Calculated properties

rSCAN run on LiCuCl2 (space group P4/mmm) finished: computed minimum direct band gap = 2.243 eV
GGA-PBEsol run on β-silicon nitride (space group P63/m), biaxial ε∥ = +2%, (10-10) plane finished: computed minimum direct band gap = 4.050 eV; vs experiment: unstrained Si3N4 (Fd-3m): band gap 4.85 eV (powder, soft X-ray emission and absorption)
HSE06+D3(BJ)-ATM run on HfTi3O8 (space group C2/m), -0.8% uniaxial strain along [001] finished: computed minimum direct band gap = 3.428 eV
GGA-PBEsol run on β-germanium nitride (space group P63/m), biaxial ε∥ = +2.4%, (0001) plane finished: computed minimum direct band gap = 1.408 eV